Experiment gives Cu2CdSiS4 (Pmn21) at ambient pressure a volume of 19.24 Å³/atom (diffraction). At the r²SCAN level, wurtzite-stannite Cu2CdSiS4 (at 5 GPa) shows a cell volume per atom of 18.1 Å³/atom.

According to GGA-PBEsol, NiIn4Ag (P4/mmm, No. 123) (+0.5% biaxial strain in the (001) plane) has a cell volume per atom of 20.2 Å³/atom.

According to GGA-PBEsol, Au2SnBi (Amm2) has a theoretical energy band gap of 0.00 eV.

According to HSE, In2Al4PSb5 (Cm, No. 8) (-3.6% biaxial strain in the (001) plane, other dimensions held) has a theoretical minimum direct band gap of 1.189 eV and a mean biaxial stress (tension positive) of -5.763 GPa.

At the r²SCAN level, L12 CrPd3 (Pm-3m) shows a N(E) within ~0.4 eV of EF of 1.066 states/eV per atom and a maximum local spin moment of 3.518 Bohr magnetons.

At the HSE level, tetrataenite (NiFe) (+2.25% shear strain between [100] and [001]) shows a theoretical energy band gap of 0.00 eV.

According to r²SCAN, SrNbF6 (Fm-3m) (remark: doubtful: the average over energy may be far from the value at the Fermi level itself, and can even change the other way) has a N(E) within ~0.2 eV of EF of 1.821 states/eV per atom.

According to GGA-PBEsol, Ru2Ni4CoCu (C222) has a N(E) within ~0.2 eV of EF of 1.442 states/eV per atom, a shear modulus (VRH average) of 114.8 GPa, a VRH-averaged elastic modulus E of 300.1 GPa, a Poisson's ratio (Hill) of 0.307, a vL (polycrystal) of 6.305 km/s and a S-wave velocity of the polycrystalline material of 3.325 km/s.

According to WC, ScMnPt2 (P4/mmm, No. 123) (-3.6% biaxial strain in the (001) plane, other dimensions held) has a N(E) within ~0.2 eV of EF of 0.514 states/eV per atom, an average Fermi velocity of 4.032 10⁵ m/s, a spin polarization near EF of -52.94 %, a maximum local spin moment of 3.303 Bohr magnetons, an orbital moment m_orb of the most strongly magnetic element of 0.052 Bohr magnetons and a strain energy Es of 54.81 meV atom⁻¹.

According to vdW-DF-C09, AgZn4As3 (R-3m, No. 166) has a N(E) within ~0.2 eV of EF of 0.097 states/eV per atom.

According to r²SCAN, Rb2Hg3Ti2S8 (P-1) has a density ρ of 4.461 g/cm3, a ⟨dNN⟩ of 2.456 Å, an a of 6.555 Å, a cell parameter along the b axis of 7.966 Å, a c-axis length of 9.083 Å and a ⟨d⟩ from the Ti site to its 4 NNs of 2.277 Å.

At the G0W0+BSE level, Zn2BiSbO6 (R-3) shows a power reflection coefficient at 589 nm of 15.13 % and an index of refraction at 589 nm of 2.273.

At the SevenNet-0 (machine-learned potential) level, Li3SbSSe3 (R3m, No. 160) (remark: without LO-TO splitting) shows a highest Γ-point phonon frequency of 369 cm⁻¹.

According to r²SCAN, V2ReAl (P42/mmc) has a density ρ of 9.510 g/cm3, a ⟨dNN⟩ of 2.456 Å, an a of 4.725 Å, a c-axis length of 4.928 Å and a ⟨d⟩ from the Re site to its 14 NNs of 2.779 Å.

At the PET-OMat-S (machine-learned potential) level, Ca2Pd3As (R-3m, No. 166) shows a bulk modulus of 82 GPa.

At the SevenNet-l3i5 (machine-learned potential) level, Ni2InCuSn4 (P-3m1, No. 164) shows an elastic constant C44 of 24.40 GPa, a Poisson's ratio (Hill) of 0.361, a vL (polycrystal) of 3.577 km/s, a S-wave velocity of the polycrystalline material of 1.668 km/s and a Debye temperature from elastic constants of 204.9 K.